| Formula | Symmetry | System | observed | Functional | Remark | Result |
|---|---|---|---|---|---|---|
| Co₂PtPd | I4/mmm | - | - | GGA-PBE | - | crystallographic density Dx 13.01 g/cm^3; mean nearest-neighbor separation 2.658 Å; a-axis lattice constant 3.790 Å; c 7.453 Å; average distance from the Co site to its 12 nearest neighbors 2.665 Å |
| body-centered tetragonal Sn | I4/mmm | - | a = 3.182, c = 5.831 Å (diffraction); Sn (white (β), I41/amd): density 7.28 g/cm³ (298 K) | GGA-PBE | - | crystallographic density Dx 7.091 g/cm^3; mean nearest-neighbor separation 3.322 Å; a-axis lattice constant 3.631 Å; c 4.217 Å; average distance from the Sn site to its 12 nearest neighbors 3.425 Å |
| Ta₂ZrC₃ | P-3m1 | - | - | GGA-PBE | - | crystallographic density Dx 11.53 g/cm^3; mean nearest-neighbor separation 2.258 Å; a-axis lattice constant 3.213 Å; c 7.881 Å; average distance from the Ta site to its 6 nearest neighbors 2.248 Å |
| Au₄OS | P-43m | - | - | GGA-PBEsol | - | crystallographic density Dx 11.52 g/cm^3 |
| CdBeTiPb₂ | P4/nmm | - | - | GGA-PBE | - | crystallographic density Dx 7.939 g/cm^3; mean nearest-neighbor separation 2.708 Å; a-axis lattice constant 4.517 Å; c 11.97 Å; average distance from the Cd site to its 16 nearest neighbors 3.660 Å |
| ThCr2Si2-type BaPd₂As₂ | - | - | a = 4.486, c = 10.315 Å (high-temperature form, ThCr2Si2 type) | GGA-PBE | - | crystallographic density Dx 7.575 g/cm^3; mean nearest-neighbor separation 2.771 Å; a-axis lattice constant 4.524 Å; c 10.71 Å; average distance from the Ba site to its 16 nearest neighbors 3.503 Å |
| CdHgZnSe3 | C2221 | - | - | GGA-PBEsol | - | crystallographic density Dx 6.449 g/cm^3; mean nearest-neighbor separation 2.550 Å; a-axis lattice constant 5.923 Å; cell length b 18.05 Å; c 5.927 Å |
| Sn₃GeSe₄ | Imma | - | - | r²SCAN | - | crystallographic density Dx 5.626 g/cm^3; mean nearest-neighbor separation 2.689 Å; a-axis lattice constant 5.969 Å; cell length b 5.970 Å; c 24.67 Å |
| MgWO₄ | I4₁/amd | - | MgWO4 (P2/c): density 6.89 g/cm³ | GGA-PBE | - | crystallographic density Dx 5.719 g/cm^3; mean nearest-neighbor separation 1.833 Å; a-axis lattice constant 6.756 Å; c 6.926 Å; average distance from the Mg site to its 8 nearest neighbors 2.425 Å |
| CdMg3S3Te | P3m1 | - | - | GGA-PBEsol | - | crystallographic density Dx 3.331 g/cm^3; mean nearest-neighbor separation 2.500 Å; a-axis lattice constant 4.172 Å; c 13.53 Å; average distance from the Mg site to its 4 nearest neighbors 2.561 Å |
| ZrMn₂ Laves phase | - | spins alternating (11-20) planes | - | GGA-PBEsol | - | crystallographic density Dx 8.111 g/cm^3; mean nearest-neighbor separation 2.552 Å |
| InSrN | P4₂/mmc | - | - | GGA-PBE | - | crystallographic density Dx 5.275 g/cm^3; mean nearest-neighbor separation 2.390 Å; a-axis lattice constant 4.346 Å; c 7.217 Å; average distance from the In site to its 2 nearest neighbors 2.173 Å |
| Sc5AlN6 | P31m | - | - | GGA-PBE | - | crystallographic density Dx 3.585 g/cm^3; mean nearest-neighbor separation 2.060 Å; a-axis lattice constant 6.318 Å; c 4.500 Å; average distance from the Sc site to its 4 nearest neighbors 2.155 Å |
| PtNiSi₂ | P2₁/m | Pm order with 50% unlike pairs | - | GGA-PBE | - | crystallographic density Dx 9.297 g/cm^3; mean nearest-neighbor separation 2.349 Å |
| TiNbC₂ | Imma | - | - | r²SCAN | - | crystallographic density Dx 6.373 g/cm^3; mean nearest-neighbor separation 2.198 Å; a-axis lattice constant 6.240 Å; cell length b 8.829 Å; c 6.236 Å |
| WAl₄ | I4/m | -2.4% biaxial strain in the (100) plane | unstrained WAl4 (Cm): density 6.04 g/cm³ (X-ray) | GGA-PBE | doubtful: the cells may differ in a second way, such as a distortion that only some of them made, so their differences needn't come from the stated change | crystallographic density Dx 6.362 g/cm^3; mean nearest-neighbor separation 2.659 Å; shortest bond length from Al to its first coordination sphere 2.603 Å; first-shell Al bond distance (max.) 3.153 Å; perpendicular strain ε⊥ along the (100) normal 3.391 % |
| CuZnSn2O6 | R3 | - | - | GGA-PBE | - | crystallographic density Dx 6.496 g/cm^3; mean nearest-neighbor separation 2.061 Å; a-axis lattice constant 5.365 Å; c 14.22 Å; average distance from the Cu site to its 6 nearest neighbors 2.158 Å |
| WNb₃O₈ | Pmmm | - | - | GGA-PBE | - | crystallographic density Dx 6.918 g/cm^3; mean nearest-neighbor separation 2.019 Å; a-axis lattice constant 2.857 Å; cell length b 7.033 Å; c 7.056 Å; average distance from the Nb site to its 6 nearest neighbors 2.064 Å |
| Sc₃InGa₂N₆ | C2 | - | - | r²SCAN | - | crystallographic density Dx 5.938 g/cm^3; mean nearest-neighbor separation 2.182 Å; a-axis lattice constant 5.470 Å; cell length b 9.401 Å; c 5.464 Å; ∠(a, c) of the conventional cell 109.6 ° |
| Ba2RuTaO6 | P4/mmm | - | - | GGA-PBEsol | - | crystallographic density Dx 8.194 g/cm^3; mean nearest-neighbor separation 2.152 Å; a-axis lattice constant 4.055 Å; c 8.044 Å; average distance from the Ba site to its 12 nearest neighbors 2.863 Å |
| antifluorite Mg₂Sn | Fm-3m | - | density 3.53 g/cm³ (antifluorite), a = 6.762 Å (300 K) | GGA-PBE | - | crystallographic density Dx 3.518 g/cm^3; mean nearest-neighbor separation 2.949 Å; a-axis lattice constant 6.810 Å; average distance from the Sn site to its 8 nearest neighbors 2.949 Å |
| Ge8SSe3Te4 | C2/m | - | - | GGA-PBEsol | - | crystallographic density Dx 6.080 g/cm^3; mean nearest-neighbor separation 2.801 Å; a-axis lattice constant 13.94 Å; cell length b 8.083 Å; c 6.999 Å; ∠(a, c) of the conventional cell 109.5 ° |
| LiRu3S6 | P-3m1 | - | - | PBE+D3(BJ) | - | crystallographic density Dx 5.288 g/cm^3; mean nearest-neighbor separation 2.371 Å; a-axis lattice constant 3.450 Å; c 15.31 Å; average distance from the Ru site to its 6 nearest neighbors 2.366 Å |
| ZrNiP | P-62m | - | - | GGA-PBE | - | crystallographic density Dx 6.964 g/cm^3; mean nearest-neighbor separation 2.464 Å; a-axis lattice constant 6.303 Å; c 3.760 Å; average distance from the Ni site to its 12 nearest neighbors 2.722 Å |